[r2SCAN+D3(BJ)] S [Cmme], at 4 GPa: average volume per atom = 20.6 A^3/atom [expt.: S (Fddd) at ambient pressure: volume 25.78 Å³/atom (diffraction)]
[r2SCAN] antiperovskite Ca3SnO [Pm-3m], +1.5% biaxial strain in the (110) plane: average volume per atom = 22.9 A^3/atom [expt.: unstrained Ca3SnO (Pm-3m): volume 22.59 Å³/atom (diffraction)]
[HSE06+D3(BJ)] γ-InSe [R3m], at 4.5 GPa: average volume per atom = 25.5 A^3/atom
[optB86b-vdW] CV2 [P-3m1]: average volume per atom = 10.7 A^3/atom [expt.: CV2 (Pbcn): volume 10.99 Å³/atom (diffraction)]